Simulation summary

sodium ozonide (NaO3) (P2_1) | hybrid DFT (HSE06) (remark: doubtful: it relaxed to a cell whose proportions differ from the given one's by over 8%) | min. optical phonon freq. at Γ (imag. as negative): -360.6 cm^-1
Nb2W3C2N3 (P-6m2) | DFT (PBEsol) | min. optical phonon freq. at Γ (imag. as negative): 84.84 cm^-1 | phonon resistivity ρph perpendicular to c at T = 300 K: 33.29 micro-ohm cm | electron-phonon coupling constant λ: 0.347 | electronic mean free path at T = 300 K: 5.777 nm
TlIO3 (R3m) | PET-OMAD-S (machine-learned potential) | min. optical phonon freq. at Γ (imag. as negative): 48.64 cm^-1
Ga7PBi6 (I-4m2) | DFT (PBEsol) | min. optical phonon freq. at Γ (imag. as negative): 24.91 cm^-1
1T-PdSe2 (P-3m1) | r2SCAN+D3(BJ) | min. optical phonon freq. at Γ (imag. as negative): 125.1 cm^-1
NbV3Pd8 (C2/m), in the Ta3NbPd8 lattice | DFT (r2SCAN) (remark: doubtful) | min. optical phonon freq. at Γ (imag. as negative): 78.74 cm^-1
Mg2KInS4 (I-42m) | DFT (r2SCAN) | min. optical phonon freq. at Γ (imag. as negative): 87.39 cm^-1 | mean electronic dielectric constant ε∞: 4.130 | direction-averaged n(0): 2.032 | double refraction (ne − no): -0.027
Ge2As2Te5 (P-3m1), under uniaxial strain of -0.75% in the [11-20] direction | r2SCAN+rVV10 | min. optical phonon freq. at Γ (imag. as negative): -75.27 cm^-1
Al4CN2O (I-42m) | DFT (r2SCAN) | min. optical phonon freq. at Γ (imag. as negative): 316.0 cm^-1 | average κL at 300 K: 87.94 W/m-K | phonon thermal conductivity perpendicular to the c-axis at 300 K: 88.34 W/m-K | average κL at 300 K (isotopically pure): 88.08 W/m-K
ordered HgS0.25Te0.75 (P3m1) | Stillinger-Weber (force field) | min. optical phonon freq. at Γ (imag. as negative): 26.81 cm^-1
CsPSSe2 (Immm), under uniaxial strain of +0.8% in the [100] direction | hybrid DFT (HSE06) | min. optical phonon freq. at Γ (imag. as negative): 28.97 cm^-1
wurtzite magnesium telluride, -3% [11-20] uniaxial strain, lateral dimensions fixed | PET-MAD-S 1.6 (machine-learned potential) | min. optical phonon freq. at Γ (imag. as negative): 36.57 cm^-1
In2Ga3AlP6 (P-4m2) | GFN1-xTB (tight binding) | min. optical phonon freq. at Γ (imag. as negative): 50.00 cm^-1
CdHfN2 (R-3m) | DFT (PBEsol) | min. optical phonon freq. at Γ (imag. as negative): 61.57 cm^-1
Cu4ZnAl (C2/m), +1.5% equibiaxial strain in (100), other strain components zero | DFT (r2SCAN) (remark: doubtful: it relaxed to a cell whose proportions differ from the given one's by over 8%) | min. optical phonon freq. at Γ (imag. as negative): 104.7 cm^-1
ZrSSe (P21/m), +1.5% biaxial strain in the (100) plane, other dimensions held | optPBE-vdW | min. optical phonon freq. at Γ (imag. as negative): 59.11 cm^-1
CdAlSbSe (R3m), -3% equibiaxial strain in (0001), other strain components zero | DFT (r2SCAN) | min. optical phonon freq. at Γ (imag. as negative): 39.93 cm^-1
Ba2MgSeO6 (Fm-3m) | DFT (PBEsol) | min. optical phonon freq. at Γ (imag. as negative): 134.6 cm^-1 | double refraction (ne − no): 0.000
ordered HfSn0.5Si0.5O4 (Cmm2) | BEEF-vdW | min. optical phonon freq. at Γ (imag. as negative): 82.08 cm^-1
Ag2Na3H5 (C2/m), in the K2Na3H5 lattice | DFT (PBEsol) | min. optical phonon freq. at Γ (imag. as negative): -606.4 cm^-1 | mean electronic dielectric constant ε∞: 5.379 | direction-averaged n(0): 2.319
Fe6Al3VSi2 (Cmmm), under uniaxial strain of +1.6% in the [001] direction | hybrid DFT (HSE06) | min. optical phonon freq. at Γ (imag. as negative): 216.1 cm^-1
Ag5Sn (R32), biaxial ε∥ = +1.2%, (10-10) plane | DFT (PBEsol) | min. optical phonon freq. at Γ (imag. as negative): 62.29 cm^-1
lanthanum digermanide (LaGe2) (I4_1/amd), in the LaSi2 lattice | hybrid DFT (HSE06) | min. optical phonon freq. at Γ (imag. as negative): 67.09 cm^-1
B8 barium oxide, biaxial ε∥ = -2%, (10-10) plane | DFT (PBEsol) | min. optical phonon freq. at Γ (imag. as negative): 86.27 cm^-1 | average κL at 300 K: 4.944 W/m-K | phonon thermal conductivity perpendicular to the c-axis at 300 K: 4.692 W/m-K | c-axis κ_lat at 300 K: 5.448 W/m-K | average κL at 300 K (isotopically pure): 4.957 W/m-K [observed: unstrained BaO (Fm-3m): thermal conductivity 2.3 W/(m K) (300 K), thermal conductivity 3 W/(m K) (300 K, experimental value quoted from Landolt-Börnstein)]